Calculated properties

We ran AM05 on LaBiAl2O6 (space group Imm2) and found that its calculated direct band gap is 3.583 eV.
When LuMoO4Cl (space group P-1, #2) (biaxial ε∥ = +2%, (001) plane) is calculated with r2SCAN+SOC, the calculated direct band gap is 3.295 eV.
We ran HSE06 on Ca4N2ClI (space group P-6m2) (at 4 GPa) and found that its calculated direct band gap is 3.570 eV.
When GeTe2 (space group P41212, #92) is calculated with PBEsol (remark: doubtful: the gap is so narrow that the bands may be crossed or inverted), the calculated direct band gap is 0.153 eV.
We ran GW (G0W0 from HSE06) on SiSSe (space group Ima2, #46) (under 4 GPa) and found that its calculated direct band gap is 4.130 eV.
When Sr3Ti2SnO9 (space group P-3m1) (-1.2% uniaxial strain along [11-20]) is calculated with evGW@r2SCAN, the calculated direct band gap is 5.559 eV.
We ran DD-r2SCANH on GaAl2PAs2 (space group I-4m2, #119) and found that its calculated direct band gap is 2.325 eV.
When SnSi2 (space group I-4m2) (-2% biaxial strain in the (001) plane) is calculated with evGW0@r2SCAN, the calculated direct band gap is 0.805 eV.
We ran evGW0@r2SCAN on Zn4As2IBr (space group I-4, #82) and found that its calculated direct band gap is 2.495 eV.
When Ga2PSb (space group R3m, #160) (biaxial ε∥ = -1.2%, (0001) plane) is calculated with revPBE0+SOC, the calculated direct band gap is 0.718 eV, the E(ε) − E(0) is 3.316 meV atom⁻¹ and the average in-plane stress (tensile positive) is -1.840 GPa.
When BaGa2Te4 (space group P4/nbm, #125) is calculated with HSE06, the calculated direct band gap is 1.290 eV.
When Be2SSe (space group P-4m2, #115) (uniaxially strained by -1.6% along [110]) is calculated with HSE06, the calculated direct band gap is 3.619 eV.
We ran RS-DDH on Rb2Se (space group Fdd2, #43) and found that its calculated direct band gap is 3.713 eV.
We ran vdW-DF-C09 on AgBO2 (space group C2/c, #15) and found that its calculated direct band gap is 1.777 eV.
We ran HSE06 on alpha-SnS (space group Pnma, #62) (+3% biaxial strain in (001), no Poisson relaxation) and found that its calculated direct band gap is 1.995 eV, its E(ε) − E(0) is 8.159 meV atom⁻¹ and its average in-plane stress (tensile positive) is 1.541 GPa. Experiment gives unstrained SnS (alpha-SnS, orthorhombic Pnma) a smallest direct gap of 1.3 eV (single crystal, 300 K, spectroscopic ellipsometry).
When Ca5B3O9F (space group Cm) (at 2 GPa) is calculated with DD-RSH-CAM, the calculated direct band gap is 8.566 eV.
We ran N12-SX on CaTa2O6 (space group P-31m, #162) and found that its calculated direct band gap is 6.000 eV.
We ran LDA on ScAlN2 (space group R-3m, #166) and found that its calculated direct band gap is 1.414 eV.
When BeZnSe2 (space group Pmc21, #26) is calculated with LDA, the calculated direct band gap is 2.150 eV.
We ran GW (G0W0 from r2SCAN) on Li2CaCd2Te4 (space group C2/m, #12) and found that its calculated direct band gap is 2.642 eV.
When Sr2LuPO6 (space group Fm-3m) (started as R-3) is calculated with BEEF-vdW, the calculated direct band gap is 4.686 eV.
We ran mBEEF on NaAgS (space group P4/nmm) (remark: doubtful: the cell isn't fully relaxed) and found that its calculated direct band gap is 0.942 eV.
We ran HSE06 on MgGeN2 (space group R3m, #160) (uniaxially strained by +1% along [0001]) and found that its calculated direct band gap is 1.500 eV, its E(ε) − E(0) is 1.074 meV atom⁻¹ and its stress along the uniaxial loading direction (positive for tension) is 2.986 GPa. In experiments on MgGeN2 (Pna21), the band gap is 4.28 eV (film, optical transmittance).
We ran DD-r2SCANH on InAl3As2Sb2 (space group R3m) (-3% biaxial strain in the (0001) plane) and found that its calculated direct band gap is 1.322 eV.
When Cs2ZnGeCl6 (space group Fm-3m, #225) is calculated with optB86b-vdW+U, the calculated direct band gap is 2.706 eV.
When NbSe2IBr (space group P-1) is calculated with r2SCAN+D3(BJ), the calculated direct band gap is 1.186 eV.
When CdY2PbO6 (space group R3, #146) (in the CdBi2PbO6 lattice) is calculated with SCAN+rVV10, the calculated direct band gap is 1.620 eV.
We ran evGW@r2SCAN on Cd2SSe (space group P63mc) (remark: doubtful: differences from other cells or methods may come from unequal k-meshes, smearings or other settings) and found that its calculated direct band gap is 1.804 eV.
We ran HSE06 on In4AlSb3P2 (space group Cm, #8) (+1% biaxial strain in (001), no Poisson relaxation) and found that its calculated direct band gap is 0.638 eV.
When Sr2HgO2Cl2 (space group C2/m, #12) (biaxial ε∥ = -1%, (001) plane) is calculated with HSE06, the calculated direct band gap is 5.440 eV.
We ran LDA on HfPtS4 (space group P-3m1, #164) (biaxial ε∥ = +1%, (0001) plane) and found that its calculated direct band gap is 1.008 eV.
When spinel CdAl2O4 (+4.5% shear, axes [110] and [001]) is calculated with HSE06, the calculated direct band gap is 4.262 eV.